Calculated properties

Task: estimate the SOGGA11 result for NiCo3Fe2 [C2/m, #12].
Answer: magnetic moment per atom 1.79 μB per atom

As measured, unstrained GeSe (Pnma) has a band gap of 1.0 eV (single crystal, optical absorption).
Task: estimate the r²SCAN+rVV10 result for GeSe (germanium(II) selenide) [P21/m, #11] (lattice parameters set to SnSe values).
Answer: calculated bandgap 1.02 eV

Q: What does DFT-HSE06 give for Al3Cu2Ir [P-3m1, #164] (remark: without LO-TO splitting)?
A: The ω_max(Γ) is 320 cm⁻¹.

Task: estimate the DFT (LDA) result for MgCd3Se4 [C2/m].
Answer: V/N 21.2 Å³/atom

Task: estimate the DFT-r2SCAN result for SnLa2MgO6 [R-3, #148] (uniaxial [0001] strain of +0.8%).
Answer: strain averaged over the two transverse directions -0.162 %

Q: What does DFT (LDA) give for LiGeP [R3m]?
A: The calculated bandgap is 0.20 eV.

Q: What does DFT-r2SCAN give for GaKC [P63/mmc, #194]?
A: The V/N is 18.0 Å³/atom.

Q: What does RPA@r²SCAN give for GaCd2NaO4 [I-42m, #121]?
A: The heat of formation is -1.64 eV atom⁻¹.